Crystal, Space group, Case, Functional, Remark, Result, experiment
Li2MoF6 (lithium hexafluoromolybdate(IV)), "P312, trigonal", -1% biaxial strain in the (0001) plane, r2SCAN meta-GGA, -, maximum local spin moment 1.705 Bohr magnetons; E_strain -14.79 meV per atom; half-trace of the in-plane stress tensor (compression negative) -0.655 GPa, -
BaErP2O8, "P-3m1, trigonal", -, r2SCAN meta-GGA, -, maximum local spin moment 2.980 Bohr magnetons, -
VSb3S8, R-3m, on the lattice of VSb3Se8, HSE06+D3(BJ), -, maximum local spin moment 2.007 Bohr magnetons, -
CuV2O6 (copper metavanadate), "P-1, triclinic", -0.8% biaxial strain in the (001) plane, PBEsol+U, -, maximum local spin moment 0.677 Bohr magnetons, "unstrained CuV2O6 (triclinic, P-1): ordered moment 0.7 μB (for Cu, 0 K, powder neutron diffraction with NMR extrapolation)"
VZr3Se5Te3, P3m1, -, HSE06 hybrid DFT, -, maximum local spin moment 1.930 Bohr magnetons, -
AlVCl4I2, "C2/m, monoclinic", on the lattice of VCrCl4I2, r²SCAN+rVV10, -, maximum local spin moment 1.864 Bohr magnetons, -
thortveitite-type Mn2P2O7, C2/m, -, GGA-PBEsol, -, maximum local spin moment 4.510 Bohr magnetons, -
MnSn2TaO8, Immm, -, HSE06 hybrid DFT, -, maximum local spin moment 3.531 Bohr magnetons, -
Co4NiVS8, "R3m, rhombohedral", +2% biaxial strain in the (0001) plane, r²SCAN+rVV10, -, maximum local spin moment 2.188 Bohr magnetons, -
Rb2MnBr4, "Fmmm, orthorhombic", -2% uniaxial strain along [001], HSE06 hybrid DFT, -, maximum local spin moment 4.503 Bohr magnetons, -
KCrF6, "R-3, rhombohedral", spins up-up-down, HSE06 hybrid DFT, -, maximum local spin moment 0.858 Bohr magnetons; ΔE relative to the FM-initialised state 0.032 meV per Cr atom, -
MnGa2Se4 (manganese gallium selenide), "I-4, tetragonal", -, WC, -, maximum local spin moment 4.192 Bohr magnetons, "ordered moment 4.8 μB (for Mn, neutron powder diffraction at 4.2 and 3 K)"
PbVS3, Cmc21, on the lattice of BaVS3, HSE06 hybrid DFT, -, maximum local spin moment 1.184 Bohr magnetons, -
Fe, Fm-3m, -, WC, "doubtful: differences from other cells or methods may come from unequal k-meshes, smearings or other settings", maximum local spin moment 0.362 Bohr magnetons, "Fe (γ (fcc)): ordered moment 0.7 μB (for Fe, precipitates in fcc copper, 1.5-4.6 K, neutron diffraction)"
cubic perovskite TlNiF3, Pm-3m, -1% biaxial strain in the (110) plane, r²SCAN+rVV10, doubtful: the result may have an error that comes from the set-up or the analysis, maximum local spin moment 1.736 Bohr magnetons, -
Fe4Co4SiGe3, "Cm, monoclinic", -, HSE12s, -, maximum local spin moment 3.165 Bohr magnetons, -
BaCaRuAlO6, F-43m, -, SCAN, not the ground state, maximum local spin moment 1.909 Bohr magnetons, -
NbCu3, Pm-3m, -, PBEsol+SOC, doubtful, maximum local spin moment 0.441 Bohr magnetons, -
Rb2VF4, "I4/mmm, tetragonal", spins up-up-down, r2SCAN meta-GGA, -, maximum local spin moment 2.256 Bohr magnetons; ΔE vs. the state converged from a ferromagnetic initial guess -18.41 meV per V atom, -
BaVAs2O8, "C2/m, monoclinic", "+1% biaxial strain in the (001) plane, other dimensions held", HSE06 hybrid DFT, -, maximum local spin moment 0.987 Bohr magnetons, -
LaNiO6Br, "P312, trigonal", spins parallel, TASK, -, maximum local spin moment 1.689 Bohr magnetons, -
Cu3SeF8, C222, -, GGA-PBEsol, -, maximum local spin moment 0.334 Bohr magnetons, -
C6H8Cl6Cu2N4, P-1, -1.6% biaxial strain in the (001) plane, M11, not the ground state, maximum local spin moment 0.742 Bohr magnetons, -
K2PuCl6, P-3m1, -, PBEsol+SOC, -, maximum local spin moment 3.828 Bohr magnetons; largest orbital moment magnitude on any atom 3.122 Bohr magnetons, -